Simulation summary

Within MACE-MPA-0 (machine-learned potential), Sn₂Cu₃Ni₃ (Amm2) (biaxially strained by +3.6% in the (001) plane) is found to have a mean atomic volume of 14 Å³/atom.
Experiment gives SiC (R3m) a volume of 10.36 Å³/atom (diffraction). 4H-silicon carbide (P6₃mc) (initial space group P63mc, form 1) was studied in PBE+D3(BJ), where its mean atomic volume equals 10 Å³/atom.
VTiTa₂C₄ (C2/m) ([010] axis strained uniaxially by -2.4%) was studied in PBEsol, where its mean atomic volume equals 10 Å³/atom.
ordered Sn₀.₅Ge₁.₅SiN₄ (Imm2) (biaxially strained by -1% in the (001) plane) was studied in PET-OMat-S (machine-learned potential), where its mean atomic volume equals 10 Å³/atom.
ordered In₁.₅Ga₀.₅O₃ (R3) ([0001] axis strained uniaxially by +2.4%) was studied in PBE, where its mean atomic volume equals 12 Å³/atom.
GdLaPd4 (F-43m) (-2% biaxial strain in the (001) plane) was studied in PET-OMat-S (machine-learned potential), where its mean atomic volume equals 20 Å³/atom.
In the lab, SnCuNi2 (Fm-3m) shows a volume of 13.05 Å³/atom (diffraction). Within PBE, SnCuNi₂ (Pm3̄m) is found to have a mean atomic volume of 14 Å³/atom.
Within PBE, PdRu3Ge2Si2 (Pm) is found to have a mean atomic volume of 15 Å³/atom.
ordered Mg₀.₂₅Cd₀.₁₂₅Zn₀.₆₂₅Se (R3m) (biaxially strained by -3% in the (0001) plane) was studied in PBE, where its mean atomic volume equals 24 Å³/atom.
Within GFN1-xTB (tight binding), ordered GaP₀.₄As₀.₆ (R3m) is found to have a mean atomic volume of 23 Å³/atom.
Experimentally, VZrSi (P4/nmm) has a volume of 16.41 Å³/atom (diffraction). Within LDA, VZrSi (P4/nmm) is found to have a mean atomic volume of 16 Å³/atom.
Ti₃WO₈ (P2/m) was studied in PBEsol, where its mean atomic volume equals 11 Å³/atom.
NiCuIn (P3m1) (at 5 GPa) was studied in PBEsol, where its mean atomic volume equals 13 Å³/atom.
Bi₂SeTe₂ (C2/m) was studied in PBE+D3(BJ), where its mean atomic volume equals 31 Å³/atom.
Within SevenNet-l3i5 (machine-learned potential), CdCaF₄ (Cmmm) is found to have a mean atomic volume of 16 Å³/atom.
Si₂GeO₆ (C2) was studied in PET-OMat-S (machine-learned potential), where its mean atomic volume equals 14 Å³/atom.
Si4Ge3C (P-43m) (+1% uniaxial strain along [111]) was studied in PBE, where its mean atomic volume equals 19 Å³/atom.
Experimentally, unstrained Ta3N5 (Cmcm) has a volume of 12.73 Å³/atom (diffraction). tantalum(V) nitride (Cmcm) (biaxially strained by +1.6% in the (001) plane) was studied in PET-OMat-S (machine-learned potential), where its mean atomic volume equals 13 Å³/atom.
Al₃P₂As (P3m1) was studied in PBE+D3, where its mean atomic volume equals 21 Å³/atom.
Within PET-MAD-S 1.6 (machine-learned potential), Zr₄CAs₄ (I4/mmm) (biaxially strained by +3% in the (001) plane) is found to have a mean atomic volume of 27 Å³/atom.
Within PET-MAD-S 1.6 (machine-learned potential), Al₃Ga₃NAs₅ (Pm) is found to have a mean atomic volume of 20 Å³/atom.
Measurements on YB2 (P6/mmm) find a volume of 12.12 Å³/atom (diffraction). AlB2-type yttrium diboride was studied in CHGNet 0.3.0 (machine-learned potential), where its mean atomic volume equals 12 Å³/atom.
Within MACE-MPA-0 (machine-learned potential), RuVS₄ (P2₁/c) (at 5 GPa) is found to have a mean atomic volume of 15 Å³/atom.
Measurements on unstrained CuInTe2 (I-42d) find a volume of 29.33 Å³/atom (diffraction). Within PBEsol, copper indium telluride (R3m) (biaxially strained by +0.8% in the (0001) plane) is found to have a mean atomic volume of 30 Å³/atom.
Within rigid-ion Morse (force field), TiGeO₄ (Cmmm) (biaxially strained by +1.6% in the (001) plane) is found to have a mean atomic volume of 10 Å³/atom.
AlCsOS (Pmm2) was studied in MACE-MPA-0 (machine-learned potential), where its mean atomic volume equals 23 Å³/atom.
Within r²SCAN+SOC, orthorhombic ditungsten carbide is found to have a mean atomic volume of 12 Å³/atom.
Measurements on unstrained ZrN (Fm-3m) find a volume of 11.99 Å³/atom (diffraction). Within r2SCAN, zirconium nitride (P6₃/mmc) (biaxially strained by +2.25% in the (101̄0) plane) is found to have a mean atomic volume of 12 Å³/atom.
InAg (P3m1) (biaxially strained by +2.4% in the (0001) plane) was studied in r2SCAN, where its mean atomic volume equals 21 Å³/atom.
Within CHGNet 0.3.0 (machine-learned potential), WCrMg₂O₈ (Amm2) is found to have a mean atomic volume of 13 Å³/atom.
Within GFN1-xTB (tight binding), ordered W₀.₅Mo₀.₅Se₂ (Pmma) (biaxially strained by -1% in the (100) plane) is found to have a mean atomic volume of 19 Å³/atom.
NiReP (Pnma) was studied in PET-OMat-S (machine-learned potential), where its mean atomic volume equals 12 Å³/atom.